Simulation summary

ScRh3Co3P4 (#6), uniaxial strain ε = -1.2% along [010]; PBEsol; cell volume per atom 12.4 A^3/atom
AgF (Pm-3m), -2% biaxial strain in the (001) plane; PBE; cell volume per atom 13.8 A^3/atom [measured: unstrained AgF (Fm-3m): volume 14.89 Å³/atom (diffraction)]
PtCu6 (#166); PBEsol; cell volume per atom 12.1 A^3/atom
ordered AlP0.5As0.5 (#160), uniaxial strain ε = +0.75% along [11-20]; SevenNet-l3i5+D3(BJ) (machine-learned potential); cell volume per atom 21.4 A^3/atom
B3 MgTe; PBE; cell volume per atom 34.4 A^3/atom [measured: MgTe (P63mc): volume 33.00 Å³/atom (diffraction)]
ordered W0.5Mo0.5S2 (#187); LDA; cell volume per atom 16.9 A^3/atom
CoPt (#221); SevenNet-l3i5 (machine-learned potential); cell volume per atom 13.6 A^3/atom [measured: CoPt (P4/mmm): volume 13.34 Å³/atom (diffraction)]
CdS5 (#31); PBE+D3(BJ); cell volume per atom 27.8 A^3/atom
ordered Mg0.5Zn0.5Se (#8); PBE+D3; cell volume per atom 24.7 A^3/atom
WTaO4 (#31), external pressure of 12 GPa; PBE; cell volume per atom 10.7 A^3/atom
Cr3SiP (#113); PET-OMat-S (machine-learned potential); cell volume per atom 13.7 A^3/atom
CaTlScN2 (R3m); PBEsol; cell volume per atom 15.6 A^3/atom
ZrTa2 (I4/mmm), +3% uniaxial strain along [001]; EAM (force field); cell volume per atom 19.5 A^3/atom
ordered Sn0.5Ge0.5O2 (#113); PBE; cell volume per atom 11.3 A^3/atom
Na2TeO (P-6m2), at 5 GPa; PET-MAD-S 1.6 (machine-learned potential); cell volume per atom 18.0 A^3/atom
Mo3NbSe8 (#25); LDA; cell volume per atom 19.7 A^3/atom
B1 InN, external pressure of 3 GPa; r2SCAN; cell volume per atom 12.4 A^3/atom [measured: InN (P63mc) at ambient pressure: volume 15.39 Å³/atom (diffraction)]
GaSb (#119), external pressure of 0.5 GPa; PBEsol; cell volume per atom 22.6 A^3/atom
ZrSn2 (#70); PBEsol; cell volume per atom 22.4 A^3/atom
Rb4NCl (#12), -1.2% (001) biaxial strain; PET-OMat-S (machine-learned potential) (remark: doubtful: it relaxed to a cell whose proportions differ from the given one's by over 8%); cell volume per atom 52.1 A^3/atom
Co3NiSiPb (#156), uniaxial strain ε = -0.5% along [0001]; MACE-MPA-0 (machine-learned potential); cell volume per atom 13.4 A^3/atom
NiFeO3 (#155); PET-OMat-S (machine-learned potential); cell volume per atom 10.2 A^3/atom
Ga5BP6 (#156); PBEsol; cell volume per atom 18.7 A^3/atom
alpha-PbF2, -0.5% (010) biaxial strain; PBEsol; cell volume per atom 15.7 A^3/atom [measured: unstrained PbF2 (Pnma): volume 16.01 Å³/atom (diffraction)]
ordered InP0.875Sb0.125 (#8); PET-OMat-S (machine-learned potential); cell volume per atom 27.6 A^3/atom
Ta3NiSi4 (#6); PBEsol; cell volume per atom 14.4 A^3/atom
Ti4NbN5 (#166), uniaxial strain ε = +3% along [0001]; GFN1-xTB (tight binding); cell volume per atom 8.7 A^3/atom
Ba3SiSe (P3m1); r2SCAN; cell volume per atom 39.2 A^3/atom
ordered WGe0.5Si1.5 (#38), uniaxial strain ε = -1% along [100]; PBE; cell volume per atom 14.0 A^3/atom
GeTi2O6 (#5); MACE-MPA-0+D3(BJ) (machine-learned potential); cell volume per atom 16.6 A^3/atom
Rb2PtCl4 (#123); MACE-MPA-0+D3(BJ) (machine-learned potential); cell volume per atom 31.9 A^3/atom
PdNi3Ge4 (Pm); PET-OMat-S (machine-learned potential); cell volume per atom 14.4 A^3/atom